First-principles data

Task: estimate the r2SCAN result for Ca3SbH(BH4)2 (space group Pmn2_1) (spin polarization neglected).
Answer: cell volume per atom 13.4 Å^3/atom

Task: estimate the r2SCAN result for CaIr2P2 (space group I4/mmm).
Answer: cell volume per atom 15.6 Å^3/atom
As measured, CaIr2P2 (P3221) has a volume of 17.74 Å³/atom (diffraction).

Task: estimate the r2SCAN+U result for CoAsO4 (space group I4_1md).
Answer: cell volume per atom 8.9 Å^3/atom

Q: What does r2SCAN give for Ba8HfSn7O24 (space group R-3m)?
A: The cell volume per atom is 14.2 Å^3/atom.